Computed values

| Crystal | Symmetry | System | Method | Atomic volume [Å³/atom] | experimental value |
|---|---|---|---|---|---|
| Sr-Au compound SrAu2 | P6/mmm | - | vdW-DF | 28 | SrAu2 (Imma): volume 24.15 Å³/atom (diffraction) |
| Hg3ZnS4 | Amm2 | Ima2 order | HSE06 | 24 | - |
| Li2SnF6 | P312 | - | PBEsol | 11 | - |
| In5PAs3Sb | Imm2 | - | HSE06 | 29 | - |